Computed values

| compound | symmetry | system | theory | remark | result | expt. |
|---|---|---|---|---|---|---|
| trigonal F6Li2Zr | - | - | PBEsol | doubtful | orientationally averaged effective hole mass (harmonic average) 2.247 m0 | - |
| AlCsO2 | Fd-3m | +2% biaxial strain in the (001) plane | rSCAN | - | theoretical minimum direct band gap 5.168 eV | - |
| melilite-type Ca2CoO7Si2 | - | spins ferromagnetic | LDA | - | maximum spin magnetic moment on a single atom 2.500 μ_B | Ca2CoO7Si2 (melilite (averaged tetragonal structure), P-421m): ordered moment 3.1 μB (single crystal, for Co, 2 K, single-crystal neutron diffraction) |
| As2Ga3P | Imm2 | on the lattice of In3PAs2 | PBEsol | - | nearest-neighbor distance averaged over all atoms 2.570 Å; average Ga-site bond length (4 nearest neighbors) 2.607 Å | - |